Formula  Space group  Case  measured  Method  Result
tetragonal TlAlF4 (thallium tetrafluoroaluminate)  I4/mcm  -  a = 5.142, c = 12.807 Å (diffraction); TlAlF4 (tetragonal, P4/mmm): density = 6.09 g/cm³  GGA-PBEsol  lattice parameter a 5.095 angstrom; cell parameter along the c axis 12.72 angstrom; theoretical density 6.180 g/cm³; mean nearest-neighbor separation 1.988 angstrom; min. F–1NN distance 1.786 angstrom; longest F–neighbour distance in the first coordination sphere 1.833 angstrom
trigonal GaInSc2O6  P-3m1  +0.75% uniaxial deformation along [0001]  -  GGA-PBE  lattice parameter a 3.398 angstrom; cell parameter along the c axis 12.69 angstrom; theoretical density 4.850 g/cm³; mean nearest-neighbor separation 2.091 angstrom; min. In–1NN distance 2.243 angstrom; longest In–neighbour distance in the first coordination sphere 2.243 angstrom
orthorhombic VMnO4  Imma  -  -  PBE+U  lattice parameter a 5.849 angstrom; cell parameter along the b axis 6.320 angstrom; cell parameter along the c axis 7.195 angstrom
orthorhombic Ga3As2Sb  Imm2  biaxial ε∥ = +1.5%, (001) plane  -  GGA-PBEsol  lattice parameter a 4.175 angstrom; cell parameter along the b axis 12.51 angstrom; cell parameter along the c axis 5.726 angstrom; theoretical density 5.339 g/cm³; mean nearest-neighbor separation 2.492 angstrom; min. Ga–1NN distance 2.467 angstrom
GaAlNAs  Pmm2  -3% uniaxial strain along [001]  -  GGA-PBEsol  lattice parameter a 3.553 angstrom; cell parameter along the b axis 3.651 angstrom; cell parameter along the c axis 4.898 angstrom; theoretical density 4.852 g/cm³; mean nearest-neighbor separation 2.090 angstrom; min. As–1NN distance 2.352 angstrom
monoclinic PdPtSi  Pm  biaxial ε∥ = +1.5%, (001) plane  -  GGA-PBEsol  lattice parameter a 6.483 angstrom; cell parameter along the b axis 3.573 angstrom; cell parameter along the c axis 6.403 angstrom; theoretical density 12.81 g/cm³; mean nearest-neighbor separation 2.431 angstrom; min. Pt–1NN distance 2.367 angstrom
IrCoNi2Si4  Pm  -1.5% biaxial strain in the (001) plane  -  GGA-PBEsol  lattice parameter a 5.119 angstrom; cell parameter along the b axis 3.215 angstrom; cell parameter along the c axis 5.939 angstrom; theoretical density 8.170 g/cm³; mean nearest-neighbor separation 2.284 angstrom; min. Si–1NN distance 2.245 angstrom
hexagonal ordered W0.5Mo0.5S2  P-6m2  biaxial ε∥ = +2%, (0001) plane  -  PBE+D3(BJ)  lattice parameter a 3.214 angstrom; cell parameter along the c axis 12.02 angstrom; theoretical density 6.302 g/cm³; mean nearest-neighbor separation 2.417 angstrom; min. Mo–1NN distance 2.414 angstrom; longest Mo–neighbour distance in the first coordination sphere 2.414 angstrom